First-principles data

Q: What does hybrid DFT (HSE06) give for the point defect Si_As in Ga4N3As (Pm, No. 6) (site fraction 1/4)?
A: The theoretical largest E_g near the Fermi energy is 0.759 eV and the theoretical gap between the highest occupied and lowest unoccupied levels is 0.000 eV.

Q: What does hybrid DFT (HSE06) give for Au substituting for Si in orthorhombic MgSiN2 (Pna21) (6.25% Au)?
A: The theoretical largest E_g near the Fermi energy is 2.686 eV, the theoretical gap between the highest occupied and lowest unoccupied levels is 1.650 eV, the net μ_spin per cell is 3 μB and the maximum atom-resolved spin moment is 0.760 μB.
Experiment gives undoped MgSiN2 (wurtzite-type superstructure, orthorhombic, Pna21) a band gap of 5.6 eV (powder, X-ray absorption and emission spectroscopy).